Compound  Symmetry  Case  Method  Remark  Result  lab value
AlGa2SbAs2  C2  -  GGA-PBE  -  directionally averaged hole effective mass (harmonic mean) 0.110 m_e  -
Sb2Se2Te  R3m  sheet, 2 layers  PBE+D3(BJ)  -  calculated energy band gap 0.3 eV  -
MgSn2Br6  P-31m  -  GGA-PBEsol  without LO-TO splitting  highest Γ-point phonon frequency 203 1/cm  -
In2Ag3Au3  P2  neutral Ag vacancy defect (VAg) (site 1 of 3), supercell size: 32 atoms, reference: pure elements  r²SCAN  -  formation enthalpy 0.4 eV  -
quartz (silica)  P3221  neutral Si vacancy defect (VSi), 27-site supercell  GGA-PBE  -  mean outward NN displacement Δr around the defect -0.094 Å; maximum host-atom displacement 0.461 Å  -
Ga4P3As  Pmm2  Sn replacing Ga (SnGa) (next to 4 P), 25% Sn doping  LDA  -  calculated largest spacing between adjacent energy levels near the Fermi level 0.413 eV; calculated E_LUMO − E_HOMO 0.000 eV  GaP0.75As0.25 (alloy, F-43m): band gap 2.12 eV (300 K, indirect, single-crystal epitaxial film, optical measurement)
niobium digermanide  P6222  -  PET-MAD-S 1.6 (machine-learned potential)  -  bulk modulus K 138 GPa  -
InScY2N4  R3m  C replacing N (CN) (next to 3 In and 3 Y), 6.25% C doping  GGA-PBE  doubtful  net magnetic moment of the simulation cell (spin only) 0.000 μB; largest local spin magnetic moment μ_spin 0.000 μB  -
GeSiN2O (010)  Cm  8.9 Å thick film  WC  -  EA 4.6 eV  -
Ga3PAs2  P3m1  under -0.75% of biaxial strain in the (0001) plane ({111} on the underlying cubic axes)  vdW-DF2  -  calculated largest spacing between adjacent energy levels near the Fermi level 0.412 eV; calculated E_LUMO − E_HOMO 0.412 eV  -
Mo3W2S3Se7  Cm  Cl replacing S (ClS) (site 3 of 3), 1 out of 6  r2SCAN+D3(BJ)  doubtful: the moment doesn't fit the electron count, so bands are partly filled on this k-mesh  net magnetic moment of the simulation cell (spin only) 0.778 μB; largest local spin magnetic moment μ_spin 0.435 μB  -
rutile GeO2  P42/mnm  (001) surface, 7.2 Å film  r²SCAN  -  VBM depth below vacuum 7.3 eV  -
Pb3Se2Te (010)  C2/m  20.2 Å thick film  GGA-PBE  -  EA 4.2 eV  -
LuYSi2O7  C2  -  r²SCAN  -  mean nearest-neighbour (NN) distance of silicon for a coordination number of 4 1.631 Å  -
M'-type yttrium tantalate  -  -  SevenNet-l3i5 (machine-learned potential)  -  atomic volume 13 Å³/atom  volume 12.25 Å³/atom (diffraction)
Ga2NP  P-4m2  C replacing N (CN), 1 out of 8  GGA-PBE  -  unit cell dimension a 3.532 Å; unit-cell edge length c 5.136 Å; average of the 4 shortest interatomic distances from the doping site 2.032 Å; per-atom volume change ΔV/V0 0.157 %  -
VO2  -  (100) film, about 11 Å thick  WC  -  N(E) within ~0.2 eV of EF 0.433 states/eV per atom; spin polarization ratio near the Fermi energy 95.51 %; largest local spin magnetic moment μ_spin 1.250 μB  -
ZrSiO4  P2  -  r²SCAN  -  crystallographic density Dx 3.013 g/cc; mean distance to the closest neighbouring atom 1.709 Å; unit cell dimension a 5.594 Å; b 5.792 Å; unit-cell edge length c 9.480 Å; lattice parameter β (conventional cell) 99.39 °  ZrSiO4 (zircon, I41/amd): density 4.7 g/cm³ (mineral)
GeSi2O6  C2  Ga substituting for Ge, 1 in 4  HSE06+D3(BJ)  -  calculated largest spacing between adjacent energy levels near the Fermi level 5.829 eV; calculated E_LUMO − E_HOMO 0.421 eV; net magnetic moment of the simulation cell (spin only) 1 μB; largest local spin magnetic moment μ_spin 0.206 μB  -
PdCoFe2 (110)  P4/mmm  7.6 Å thick film  GGA-PBEsol  -  N(E) within ~0.2 eV of EF 0.871 states/eV per atom; spin polarization ratio near the Fermi energy -61.43 %; largest local spin magnetic moment μ_spin 2.965 μB  -
1T-TiSSe  -  two-dimensional crystal, 1L  rev-vdW-DF2  -  E_f -1.2 eV atom⁻¹  -
rock-salt zinc oxide (001)  Fm-3m  6.5 Å thick film  GGA-PBE  -  EA 4.5 eV  ZnO (P63mc): electron affinity 4.35 eV (approximate)
NbTaZr2N4  Pmm2  Pb replacing Nb (PbNb), 1 out of 4  PET-MAD-S 1.6 (machine-learned potential)  -  ΔE_sub 6.2 eV  -
TiZr2HfN4  Pmm2  -  PET-MAD-S 1.6 (machine-learned potential)  -  GH 135.6 GPa; E_Hill 337.1 GPa  -
GST124  R3m  -  LDA  -  E_f -0.1 eV atom⁻¹  GeSb2Te4 (phase not stated): formation enthalpy -92 kJ/mol
VTl2CS  P-6m2  -  GGA-PBE  -  net magnetization 0.2 Bohr magnetons per atom  -
BiSbS3  Cm  neutral S vacancy (next to 2 Sb), 30-atom cell, from the pure elements  rev-vdW-DF2  doubtful: it includes the strain energy of another functional's geometry  formation enthalpy 1.5 eV  -
Al3LuO6  Cm  neutral Al vacancy defect (VAl) (site 2 of 3), 30-site supercell  GGA-PBE  -  net magnetic moment of the simulation cell (spin only) 3 μB; largest local spin magnetic moment μ_spin 0.541 μB  -
GaAlNAs  P3m1  neutral As interstitial, 36-atom cell  GGA-PBEsol  -  N(E) within ~0.4 eV of EF 0.130 states/eV per atom  -
CaAl2Si2-type BaCd2As2  P-3m1  (10-11) surface, 10.4 Å film  LDA  -  VBM depth below vacuum 4.5 eV  -
Al3NPAs  Imm2  neutral N vacancy defect (VN), 30-site supercell  r²SCAN  -  net magnetic moment of the simulation cell (spin only) 0.996 μB; largest local spin magnetic moment μ_spin 0.039 μB  -
Ge2STe  Cm  (010) surface, 9.9 Å film  GGA-PBEsol  -  EA 4.2 eV  -